Calculations on Pb3Te2Br2 (space group C2/m) with MACE-MPA-0 (machine-learned potential) yield a volume of 40 Å³ per atom. With BLYP, we obtain for NaScAs₂O₇ (space group C2) (+2% biaxial strain in the (001) plane) a volume of 14 Å³ per atom. Calculations on Ga₂Al₅P₇ (space group R3m) with SevenNet-l3i5+D3(BJ) (machine-learned potential) yield a volume of 20 Å³ per atom. Calculations on C₁₄H₂₂Cl₂Cu₂N₄O₂ (space group P1̄) (at 4 GPa) with r2SCAN+D3(BJ) yield a volume of 8 Å³ per atom. Experimentally, C14H22Cl2Cu2N4O2 (P-1) at ambient pressure has a volume of 9.98 Å³/atom (293 K, diffraction).